Computed values

Task: estimate the HSE06 result for the (001) facet of monoclinic cesium aluminum selenide (CsAlSe₂) (space group C2/c, monoclinic) (16.6 Å film).
Answer: theoretical band gap 3.53 eV

Q: What does PBEsol+SOC give for tetragonal uranium dibismuthide (space group P4/nmm, tetragonal) (remark: not the ground state)?
A: The theoretical band gap is 0.00 eV.
When it is measured, the band gap is 0 eV (a metal, no gap).

Q: What does HSE06 give for the (100) facet of monoclinic intermetallic Pd₆Au₂Ag (space group C2/m, monoclinic) (8.4 Å film)?
A: The theoretical band gap is 0.00 eV.

Task: estimate the HSE06 result for the (010) facet of orthorhombic lithium zirconate (space group Cmmm, orthorhombic) (19.0 Å film).
Answer: theoretical band gap 5.23 eV
In the lab, bulk Li2ZrO3 (C2/c) shows a smallest direct gap of 5.5 eV (powder, UV-vis diffuse reflectance).

Q: What does HISS give for trigonal MnTlSbI₆ (space group P312, trigonal)?
A: The theoretical band gap is 2.93 eV.

Q: What does HSE06+D3(BJ) give for Cd5HgO6 (space group C2/m)?
A: The theoretical band gap is 0.27 eV.

Q: What does HSE06 give for the (110) surface of MnFe2Co3 (space group P4/mmm) (8.0 Å film)?
A: The theoretical band gap is 0.00 eV.

Task: estimate the r2SCAN result for orthorhombic SnCs₂Br₂Cl₂I₂ (space group Fmmm, orthorhombic).
Answer: theoretical band gap 1.32 eV